First-principles data

Ca2Fe2Mo3O9 [Cm]
functional: r2SCAN+U
volume per atom: 11.5 Å3/atom

CsPtRb [Pnma]
functional: DFT-PBE
volume per atom: 40.0 Å3/atom

BH4NaO4 [I41/a]
functional: r2SCAN+rVV10
volume per atom: 7.6 Å3/atom
expt.: BH4NaO4 (P21/c): volume 8.88 Å³/atom (diffraction)

BNa3S3 [C2/c]
functional: DFT (r2SCAN)
volume per atom: 20.5 Å3/atom
expt.: volume 20.90 Å³/atom (diffraction)